According to LDA, a neutral O interstitial defect (O_i) in NiAs-type CuSn (space group No. 194) (Cu-rich limit, 32-atom supercell) has a formation energy E_f of -0.8 eV.
According to PBEsol, the neutral N vacancy (V_N) (site 3 of 8) in SnGe3Si2N8 (space group No. 6) (calculated in a cell of 42 atoms) has an average outward breathing displacement of the defect's nearest neighbours of -0.043 Å and a largest atomic shift in the host crystal of 0.314 Å.
At the optB88-vdW level, Al6As2PSb3 (space group No. 8) shows a mean atomic volume of 26 Å3/atom.
According to vdW-DF, a sheet of α-AgF2 (space group Pbca) (2 layers) has a cleavage energy Ecl of 0.6 J m-2.
According to LAK, β-Si3N4 (remark: doubtful: it includes the strain energy of another functional's geometry) has a formation energy from the elements of -1.3 eV atom⁻¹. Experiment gives it a formation enthalpy of -828 kJ/mol, or -1.226 eV/atom (powder, 298.15 K, fluorine combustion calorimetry).
At the optB88-vdW level, a free-standing 2D crystal of GaTe (space group No. 160) (layer count 2) shows an average electron effective mass of 0.28 mₑ.
According to MACE-MPA-0+D3(BJ) (machine-learned potential), the neutral Te vacancy (V_Te) (next to 2 Hg and 2 Zn) in Zn3HgSe2Te2 (space group No. 25) (32-atom host supercell, chemical potentials taken from the elemental phases) has a formation energy E_f of 1.4 eV.
According to SCAN, cubic Laves phase Fe2Hf has an electronic density of states near the Fermi level (within about 0.4 eV) of 0.498 states/eV per atom, a spin polarisation near the Fermi level of -10.70 % and a max. atomic spin moment ms of 2.346 Bohr magnetons.
At the PBE level, the (11-20) surface of TaNbCP (space group P-6m2) (6.1 Å film) shows an electron work function of 4.4 eV.
According to r²SCAN, Ni2PAs (space group No. 12) has an electronic density of states near the Fermi level (within about 0.2 eV) of 0.400 states/eV per atom.
According to PBEsol, Sb substituting for Si in SiO2 (space group Pna21) (12.5% Sb) has a total magnetization of the cell of 1 Bohr magnetons and a max. atomic spin moment ms of 0.217 Bohr magnetons.
At the PBE level, the (0 1 0) face of Ta2O5 (space group No. 65) (19.7 Å slab) shows a conduction band minimum below the vacuum level of 4.6 eV. In experiments on Ta2O5 (phase not stated), the electron affinity is 3.3 eV.